Computed values

* Li$_2$N$_2$Zr (space group No. 164), [11$\bar{2}$0] axis strained uniaxially by -1%: GGA-PBEsol (remark: without LO-TO splitting) highest zone-center phonon frequency 633 cm⁻¹
* osarsite (AsOsS) (space group No. 14): GGA-PBEsol (remark: without LO-TO splitting) highest zone-center phonon frequency 482 cm⁻¹
* B3N2P (space group Imm2): GGA-PBEsol (remark: without LO-TO splitting) highest zone-center phonon frequency 992 cm⁻¹
* BiCa$_2$ (space group No. 139): PET-OMAD-S (machine-learned potential) (remark: without LO-TO splitting) highest zone-center phonon frequency 216 cm⁻¹
* hexagonal La2O3 (space group P-3m1): GGA-PBEsol (remark: without LO-TO splitting) highest zone-center phonon frequency 439 cm⁻¹ [experiment: highest zone-centre phonon 408 cm⁻¹ (single crystal, Raman spectroscopy)]
* LaAg (space group Pm-3m): r²SCAN (remark: without LO-TO splitting) highest zone-center phonon frequency 96 cm⁻¹
* anatase TiO2 (space group I41/amd): PET-OMAD-S (machine-learned potential) (remark: without LO-TO splitting) highest zone-center phonon frequency 612 cm⁻¹ [experiment: highest zone-centre phonon 639 cm⁻¹ (anatase, powder, Raman)]
* hcp Hf, sheared by +4.5% between the [0001] and [11$\bar{2}$0] axes: r²SCAN (remark: without LO-TO splitting) highest zone-center phonon frequency 102 cm⁻¹
* CuNbRhRu (space group No. 99): PET-OMat-S (machine-learned potential) (remark: without LO-TO splitting) highest zone-center phonon frequency 220 cm⁻¹
* anatase HfO$_2$ (space group No. 141): GGA-PBEsol (remark: without LO-TO splitting) highest zone-center phonon frequency 656 cm⁻¹ [experiment: HfO2 (monoclinic, P21/c): highest zone-centre phonon 774 cm⁻¹ (highest Raman-active mode, Raman spectroscopy)]
* epsilon-H$_2$Ti (space group No. 139): PET-OMat-S (machine-learned potential) (remark: without LO-TO splitting) highest zone-center phonon frequency 1312 cm⁻¹
* InSb, at a pressure of 2 GPa: GGA-PBE (remark: without LO-TO splitting) highest zone-center phonon frequency 177 cm⁻¹ [experiment: InSb (zincblende, F-43m) at ambient pressure: highest zone-centre phonon 179.6 cm⁻¹ (300 K, polarized micro-Raman)]
* AgRu$_2$W (space group No. 225): GGA-PBEsol (remark: without LO-TO splitting) highest zone-center phonon frequency 230 cm⁻¹
* CdTi$_2$ (space group No. 139): GGA-PBEsol (remark: without LO-TO splitting) highest zone-center phonon frequency 275 cm⁻¹
* Co$_2$Si$_2$Zr (space group No. 139): PET-OMAD-S (machine-learned potential) (remark: without LO-TO splitting) highest zone-center phonon frequency 505 cm⁻¹
* ordered Ta$_{0.5}$Nb$_{0.5}$C (space group No. 123): GGA-PBEsol (remark: without LO-TO splitting) highest zone-center phonon frequency 623 cm⁻¹
* rock salt CaTe (space group No. 225): GGA-PBEsol (remark: without LO-TO splitting) highest zone-center phonon frequency 162 cm⁻¹
* Ru: GGA-PBEsol (remark: without LO-TO splitting) highest zone-center phonon frequency 267 cm⁻¹
* AlC$_2$Hf (space group No. 187): GGA-PBEsol (remark: without LO-TO splitting) highest zone-center phonon frequency 659 cm⁻¹
* antifluorite Na$_2$Te: PET-OMAD-S (machine-learned potential) (remark: without LO-TO splitting) highest zone-center phonon frequency 153 cm⁻¹
* half-Heusler HfNiSn (space group F-43m), at 8 GPa: GGA-PBEsol (remark: without LO-TO splitting) highest zone-center phonon frequency 252 cm⁻¹
* B1 FK: GGA-PBEsol (remark: without LO-TO splitting) highest zone-center phonon frequency 183 cm⁻¹ [experiment: highest zone-centre phonon 185.8 cm⁻¹]
* CVW (space group No. 119): r²SCAN (remark: without LO-TO splitting) highest zone-center phonon frequency 835 cm⁻¹
* SeZn, +2% equibiaxial strain in (111): rSCAN (remark: without LO-TO splitting) highest zone-center phonon frequency 203 cm⁻¹ [experiment: unstrained SeZn (zincblende, F-43m): highest zone-centre phonon 207 cm⁻¹ (Raman scattering)]
* InLi$_2$Pt (space group No. 216): GGA-PBEsol (remark: without LO-TO splitting) highest zone-center phonon frequency 383 cm⁻¹
* gahnite (Al$_2$O$_4$Zn), [001] axis strained uniaxially by +0.8%: GGA-PBEsol (remark: without LO-TO splitting) highest zone-center phonon frequency 752 cm⁻¹ [experiment: unstrained Al2O4Zn (Fd-3m): highest zone-centre phonon 758 cm⁻¹ (single crystal, Raman)]
* Al$_2$IrPt (space group No. 123): PET-OMat-S (machine-learned potential) (remark: without LO-TO splitting) highest zone-center phonon frequency 377 cm⁻¹
* ClNa, -0.75% equibiaxial strain in (001): LDA (remark: without LO-TO splitting) highest zone-center phonon frequency 206 cm⁻¹ [experiment: ClNa (Fm-3m): highest zone-centre phonon 164 cm⁻¹ (film, far-infrared transmission)]
* TaNbC (space group P3m1): PET-OMat-S (machine-learned potential) (remark: without LO-TO splitting) highest zone-center phonon frequency 627 cm⁻¹
* layered LiO$_2$Rh: PET-OMAD-S (machine-learned potential) (remark: without LO-TO splitting) highest zone-center phonon frequency 505 cm⁻¹
* 3C-SiC (space group F-43m), at 5 GPa: AM05 (remark: without LO-TO splitting) highest zone-center phonon frequency 808 cm⁻¹ [experiment: SiC (3C (zinc blende), F-43m) at ambient pressure: highest zone-centre phonon 797.5 cm⁻¹ (292 K, FTIR reflectance)]
* N$_3$Si$_2$Zr (space group No. 164): PET-OMat-S (machine-learned potential) (remark: without LO-TO splitting) highest zone-center phonon frequency 659 cm⁻¹